compound & symmetry & system & method & remark & result & lab value \\
\hline
NiRh$_5$ & P4/mmm, No. 123 & - & PET-OMat-S (machine-learned potential) & - & formation energy per atom 0.02 eV/atom & - \\
PdPtFe$_3$Mn & Pmm2, No. 25 & - & PBEsol+DMFT & - & largest long-lived d-shell local moment in the paramagnetic state 2.606 μB; largest instantaneous d-electron local moment 3.102 μB & - \\
T′-CuLa$_2$O$_4$ & I4/mmm, No. 139 & biaxial ε$_∥$ = +0.8%, (100) plane & r2SCAN & - & volume per atom 14.5 Å3/atom & unstrained CuLa2O4 (Cmce): volume = 13.63 Å³/atom (diffraction) \\
Cu$_3$Lu$_3$SeS$_5$ & P31m, No. 157 & - & PBEsol & - & volume per atom 19.2 Å3/atom & - \\
PtMnLaGe$_2$ & I$\bar{4}$m2, No. 119 & biaxial ε$_∥$ = -3%, (001) plane & HSE06 & - & density of states within about 0.4 eV of the Fermi energy 0.245 states/eV per atom; maximum local spin moment 4.130 μB & - \\
SnTi$_3$N & Cmcm, No. 63 & - & HSE06 & - & formation energy per atom -1.05 eV/atom & - \\
Al$_3$CrNi$_2$O$_8$ & R$\bar{3}$m, No. 166 & - & r2SCAN & - & maximum local spin moment 2.907 μB & - \\
LiNa$_3$O$_4$ & Amm2, No. 38 & - & HSE12s & - & calculated E$_g$ 4.58 eV & - \\
minrecordite (ZnCaC$_2$O$_6$) & - & - & GW (G₀W₀@PBEsol) & - & calculated min. direct gap 7.913 eV & - \\
CoNb & P2/m, No. 10 & - & BLYP & - & calculated E$_g$ 0.00 eV & - \\
GaSeBr$_7$ & Pc, No. 7 & uniaxial ε_[100] = +2%, ε$_⊥$ = 0 & GW (G₀W₀@PBEsol) & - & calculated E$_g$ 3.76 eV & - \\
ZrGeTe$_4$ & Cmc2$_1$, No. 36 & under 1.5 GPa & r2SCAN+rVV10 & - & volume per atom 28.6 Å3/atom & ZrGeTe4 (Cmc21) at ambient pressure: volume = 29.04 Å³/atom (150 K, diffraction) \\
MnScGe & Pnma, No. 62 & - & SevenNet-l3i5 (machine-learned potential) & not the ground state & B$_0$ 77 GPa & - \\
Be$_3$MgSe$_4$ & P$\bar{4}$3m, No. 215 & biaxial ε$_∥$ = +1.5%, (001) plane & HSE06 & - & volume per atom 19.5 Å3/atom & - \\
In$_3$Pd$_2$Y$_3$ & P$\bar{6}$2m, No. 189 & biaxial ε$_∥$ = -1.6%, (0001) plane & HSEsol & - & calculated E$_g$ 0.00 eV & - \\
L12 Pd$_3$Ti & - & - & PBEsol & - & density of states within about 0.2 eV of the Fermi energy 0.563 states/eV per atom; mean magnitude of the group velocity on the Fermi surface 2.064 10⁵ m/s & - \\
Ru$_3$MnLa$_2$As$_4$ & P$\bar{4}$m2, No. 115 & - & PBEsol+DMFT & - & largest long-lived d-shell local moment in the paramagnetic state 3.423 μB; largest instantaneous d-electron local moment 3.613 μB & - \\
BaYAlO4 & I4mm & - & PBEsol & - & volume per atom 13.0 Å3/atom & - \\
Co$_3$N & P6$_3$22, No. 182 & - & HSEsol & - & net magnetic moment μ 1.00 μ_B/atom & - \\
InScS$_2$ & R3m, No. 160 & under 2 GPa & HSE06 & - & volume per atom 21.9 Å3/atom & - \\
Fe$_{13}$Ge$_3$ & Pm$\bar{3}$m, No. 221 & - & r2SCAN & doubtful & volume per atom 12.0 Å3/atom & - \\
Hf$_2$InYO$_7$ & Imma, No. 74 & - & HSE06 & - & volume per atom 12.7 Å3/atom & - \\
VTaNa$_2$S$_4$ & P$\bar{6}$m2, No. 187 & - & PBEsol & - & photon energy at which the absorption coefficient reaches 10 μm⁻¹ 1.337 eV; reflectivity R(λ = 589 nm) 37.70 %; real refractive index (589 nm) 2.757; extinction coefficient κ (λ = 589 nm) 1.894; real refractive index (193 nm) 2.142; extinction coefficient κ (λ = 193 nm) 1.694 & - \\
CaSr$_2$Br$_6$ & C2/m, No. 12 & - & rev-vdW-DF2 & - & volume per atom 33.9 Å3/atom & - \\